Computed values

| compound | symmetry | case | theory | remark | result | measured |
|---|---|---|---|---|---|---|
| Br1 I1 La1 O2 Y1 | Imm2, No. 44 | - | HSE06+D3(BJ) | - | energy of formation -3.23 eV per atom | - |
| TaV3Pt4Al4 | P-43m | - | PBEsol | - | energy of formation -0.54 eV per atom | - |
| Lu2TaNbO8 | P2 | - | MACE-MPA-0+D3(BJ) (machine-learned potential) | - | elastic Debye temperature 396.8 K | - |
| Ag3Sn | Pmm2 | - | SCAN | doubtful: the k-mesh, or the interpolation on it, may be too coarse | density of states within about 0.2 eV of the Fermi level 0.269 states/eV per atom | - |
| Ti6Ru2CoNiCu2 | I4mm | - | PBEsol | doubtful: the cell and its end members may not have kept one structure | energy of mixing from Ti3RuCoCu and Ti3RuNiCu in the P4mm structure -0.678 meV/atom | - |
| As1 Bi1 Hf1 | P4/nmm, No. 129 | - | optB88-vdW | - | calculated band gap 0.00 eV | - |
| Au3 Pt1 | C2/m, No. 12 | -1.2% biaxial strain in the (001) plane | EAM (force field) | without LO-TO splitting | top optical phonon 136 cm⁻¹ | - |
| Al1 Ga3 N2 P2 | P3m1, No. 156 | +1.5% uniaxial strain along [11-20] | vdW-DF-C09 | - | density of states within about 0.2 eV of the Fermi level 0.084 states/eV per atom | - |
| Cr1 Mo1 V2 | Fm3̄m, No. 225 | -0.75% uniaxial strain along [110] | HSE06 | - | volume 13.0 Å³ per atom | - |
| YAl2B2N5 | Imm2 | - | SCAN | doubtful: it includes the strain energy of another functional's geometry | energy of formation -1.09 eV per atom | - |
| CuInTe2 | I-42d | -0.5% biaxial strain in the (110) plane | PET-OMAD-S (machine-learned potential) | without LO-TO splitting | top optical phonon 184 cm⁻¹ | - |
| Ga2 Zr1 | P6/mmm, No. 191 | - | BEEF-vdW | - | density of states within about 0.2 eV of the Fermi level 0.207 states/eV per atom; mean Fermi velocity 4.552 10⁵ m/s | - |
| Pt1 Se1 Te1 | P3m1, No. 156 | - | LDA | doubtful: it relaxed to a cell whose proportions differ from the given one's by over 8% | volume 21.4 Å³ per atom | - |
| LaZn4In | Cmmm | - | PET-OMAD-S (machine-learned potential) | - | lowest optical phonon at the zone centre (negative if imaginary) 41.92 cm⁻¹ | - |
| V3 Zn1 | P4/mmm, No. 123 | - | AM05 | - | density of states within about 0.2 eV of the Fermi level 0.938 states/eV per atom; mean Fermi velocity 2.658 10⁵ m/s | - |
| Fe1 Ga1 La6 O2 | Fm3̄m, No. 225 | - | r²SCAN | not the ground state | net moment 0.33 μB per atom | - |
| ordered Sn₀.₄Ge₀.₆ | R3m, No. 160 | - | r²SCAN | - | energy of formation 0.05 eV per atom | - |
| C1 Ca1 Cs1 F1 O3 | P6̄m2, No. 187 | - | PBE0 | - | calculated smallest direct gap 6.933 eV | - |
| C1 Ge2 Si3 | I4̄m2, No. 119 | -3.6% uniaxial strain along [110] | BLYP | - | density of states within about 0.2 eV of the Fermi level 0.059 states/eV per atom; energy relative to the unstrained cell 9.800 meV/atom; uniaxial stress, positive in tension -4.611 GPa | - |
| Be4Zn4S5Se3 | R3m | - | r²SCAN | - | density 3.988 g/cm³; mean distance to the nearest neighbour 2.224 Å; lattice constant a 3.703 Å; lattice constant c 73.07 Å; mean distance from the Be site to its 4 nearest neighbours 2.225 Å | - |
| Ge1 O4 Sr2 | I4/mmm, No. 139 | +2% biaxial strain in the (001) plane, other dimensions held | rigid-ion Morse (force field) | - | energy relative to the unstrained cell 8.656 meV/atom; mean in-plane stress, positive in tension 4.945 GPa | - |
| ScAgCuSi | F-43m | on the lattice of ScAgCuAl | PBEsol | - | calculated band gap 0.00 eV | - |
| L10 AuCu | P4/mmm | -1% uniaxial strain along [100] | HSE06 | - | volume 14.8 Å³ per atom | unstrained AuCu (P4/mmm): volume 14.39 Å³/atom (diffraction) |
| ordered Mg₀.₂₅Cd₀.₇₅Te | P3m1, No. 156 | - | RS-DDH | - | calculated band gap 1.91 eV | - |